First-principles data

SCAN predicts that Cs₂HfCl₄Br₂ (#12) (+1% isotropic strain within the (100) plane) has a computed bandgap of 4.1 eV. DFT-HSE06 gives VO (#129) (under +1.5% shear between [100] and [001]) a computed bandgap of 0.0 eV. DD-r²SCANH predicts that Ga3AlPAs3 (Pmm2) (+3% biaxial strain in the (001) plane) has a computed bandgap of 1.5 eV. PBEsol+DMFT predicts that CaFe₂Si₂ (#69) has a computed bandgap of 0.0 eV. DFT (LDA) gives half-Heusler TaRuSb a computed bandgap of 0.6 eV. DFT (LDA) gives Nb2Cr3Mo (R-3m) (+1% biaxial strain in the (0001) plane, other dimensions held) a computed bandgap of 0.0 eV. PBE0 gives BaSe₃ (#127) a computed bandgap of 2.3 eV. Experiment gives BaSe3 (P-421m) a band gap of 1.6 eV (powder, optical absorption edge). DFT-HSE06 gives Y2PtAl (Amm2) (on the lattice of La2PtAl) a computed bandgap of 0.0 eV. DFT-HSE06 gives ordered La₃As₁.₅P₀.₅ (#8) (ε = +1.5% along [100], all other strain components zero) a computed bandgap of 0.0 eV. r²SCAN+SOC predicts that Ag₂HgSiSTe₃ (#8) has a computed bandgap of 0.6 eV. DFT-HSE06 predicts that Cs₂RbTlCl₄ (#139) (-2% uniaxial deformation along [001]) has a computed bandgap of 5.0 eV. DFT-HSE06 predicts that VTiSi (#139) has a computed bandgap of 0.0 eV. DFT-HSE06 predicts that RbPtO₆I (#149) (+1.6% isotropic strain within the (112̄0) plane) has a computed bandgap of 3.8 eV. WC predicts that Cd2SeTe (I-42d) has a computed bandgap of 0.4 eV. DFT-PBEsol gives CaIn₂PbBr₆ (#146) (+1.5% uniaxial deformation along [0001]) a computed bandgap of 2.8 eV. DFT-HSE06 gives Pb₃Ge₂Se₂Te₃ (#44) a computed bandgap of 0.8 eV. DFT (LDA) predicts that Ag₂SrGeCl₆ (#146) has a computed bandgap of 2.7 eV. DFT-HSE06 predicts that SnGe₄Se₄Te (#160) has a computed bandgap of 0.4 eV. DFT-HSE06 gives Ba2AgCuTe2F2 (P-4m2) (at 3 GPa) a computed bandgap of 2.3 eV. DFT-PBEsol predicts that Zn₅Ag (#123) has a computed bandgap of 0.0 eV. B3PW91 gives KNaTeBr₆ (#149) a computed bandgap of 3.7 eV. DFT-HSE06 predicts that ZnGa₂Se₃Te (#1) has a computed bandgap of 2.1 eV. DFT-HSE06 predicts that Hf₂V₃Pt (#166) (ε = +1.5% along [0001], all other strain components zero) has a computed bandgap of 0.0 eV. rVV10 predicts that TaWS₂Se₂ (#156) has a computed bandgap of 0.0 eV.